DFT results

tetragonal TiRh4Zn2Al in #123 / PBEsol / V/N 13 Å³/atom
trigonal KNaCu2Te2 in #164 / r2SCAN / C33 34.49 GPa / C44 13.52 GPa / Poisson's ratio from the Hill-averaged bulk and shear moduli 0.246 / longitudinal acoustic velocity (polycrystalline average) 3.650 km s⁻¹ / v_t (polycrystal) 2.117 km s⁻¹ / Debye temperature from elastic constants 235.8 K
monoclinic ordered Ba0.5Sr0.5C2 in #12, superlattice with 2/2 periodicity / PET-OMat-S+D3(BJ) (machine-learned potential) / V/N 21 Å³/atom
hexagonal Mg2Pt2AlGa in #187, superlattice with 1/1 periodicity / PET-OMat-S (machine-learned potential) / B_0 110 GPa
triclinic LiCuSiS3 in #1, superlattice with 1/1 periodicity / SevenNet-0 (machine-learned potential) / B_0 50 GPa
tetragonal Be8CoIrAl2 in #115, superlattice with 2/2 periodicity / r2SCAN / V/N 9 Å³/atom
monoclinic CsKCeI5Br in #8, superlattice with 1/1 periodicity / r2SCAN / V/N 46 Å³/atom
rhombohedral Er2BiSe in #166 / HISS / largest local magnetic moment (spin contribution) 3.029 Bohr magnetons
triclinic ordered Sc3Hf0.5Zr0.5 in #2, superlattice with 2/2 periodicity / r2SCAN (remark: doubtful: the average over energy may be far from the value at the Fermi level itself, and can even change the other way) / DOS near E_F (about ±0.4 eV) 1.431 states/eV per atom
cubic MoMnFeGa in #216 / HSE06 / DOS near E_F (about ±0.4 eV) 0.140 states/eV per atom
tetragonal RhIn2 in #123 / vdW-DF-cx / V/N 21 Å³/atom
tetragonal TiTaBi in #129 / SevenNet-0 (machine-learned potential) / B_0 110 GPa
orthorhombic VRh in #65 / r2SCAN+SOC / DOS near E_F (about ±0.4 eV) 0.752 states/eV per atom
KBiSTe in P21/m / r2SCAN / harmonic mean of the directional hole effective masses 0.925 m₀
cubic ordered PtIn1.5Ga0.5 in #224 / PET-MAD-S 1.6 (machine-learned potential) / V/N 21 Å³/atom
InSe in Pnnm / r2SCAN+D4 / effective mass of electrons 0.22 m₀ [measured: InSe (phase not stated): electron mass = 0.143 m_e]
MgTaAu2 in P4/mmm / TPSS / V/N 17 Å³/atom
LaYIr2AlGa2 in Cm, 2 + 2 superlattice / HSE12s / calculated electronic band gap 0.0 eV
Fe3AlGe2 in P4/mmm / PET-OMat-S (machine-learned potential) / formation energy -0.1 eV atom⁻¹
tetragonal ordered InSb0.5As0.5 in #123, superlattice with 3/3 periodicity / HSE06 / calculated electronic band gap 0.0 eV [measured: InSb0.5As0.5 (alloy, zinc blende, F-43m): band gap = 0.11 eV (film, 5 K, magneto-infrared transmission)]
orthorhombic BaPt2CuAgAu in #28, superlattice with 2/2 periodicity / r2SCAN / V/N 20 Å³/atom
tetragonal dititanium carbide in #141 / PBEsol / DOS near E_F (about ±0.4 eV) 0.772 states/eV per atom
orthorhombic TiCoGe in #62 / rSCAN (remark: doubtful: it includes the strain energy of another functional's geometry) / formation energy -0.6 eV atom⁻¹
tetragonal PtCu3 in #139 / PBEsol / formation energy -0.1 eV atom⁻¹ [measured: PtCu3 (Pm-3m): formation enthalpy = -43.2 kJ/mol]